| crystal | symmetry | system | theory | remark | result | experiment |
|---|---|---|---|---|---|---|
| tetragonal Lu4CS3 | I4/mmm | - | HSE06 | - | ΔHf -1.72 eV atom⁻¹ | - |
| orthorhombic Au2GeS3 | Cmc21 | - | PBEsol | doubtful | one-third of the trace of the high-frequency dielectric tensor 7.222; directionally averaged long-wavelength refractive index 2.687 | - |
| monoclinic BaGeAs2O8 | C2/m | biaxial ε∥ = +0.5%, (001) plane | PBEsol | - | strain-induced change in total energy 0.384 meV/atom; average in-plane normal stress (+ tensile, − compressive) 0.878 GPa | - |
| orthorhombic ordered Hf0.5Ti0.5PtW | Imm2 | with the lattice vectors of HfTiNi2W2 | HSE06 | - | DOS near EF (about ±0.2 eV) 0.540 states/eV per atom | - |
| Sc2RuIr | P4/mmm | - | r²SCAN | - | theoretical density 9.658 g/cm^3; average distance from each atom to its closest neighbor 2.776 Å; average distance d_avg from Ir to the 8 nearest atoms 2.776 Å; average distance d_avg from Ru to the 8 nearest atoms 2.776 Å | - |
| rhombohedral ordered PbS0.5Se0.5 | R-3m | - | HISS+SOC | - | theoretical smallest direct gap 0.240 eV | PbS0.5Se0.5 (alloy, Fm-3m): band gap = 0.33 eV (300 K) |
| trigonal NaAgPtF6 | P312 | - | r2SCAN-L | doubtful | conduction-band effective mass 3.76 m₀ | - |
| hexagonal AgCu | P63/mmc | - | r²SCAN | - | DOS near EF (about ±0.2 eV) 0.263 states/eV per atom; ⟨vF⟩ 8.413 10⁵ m/s; direction-averaged ωp 6.507 eV; in-plane Drude plasma frequency 6.165 eV; intraband plasma frequency ωp (E ∥ c) 7.142 eV; ρ × λ (directional average) 12.31 10⁻¹⁶ Ω m² | - |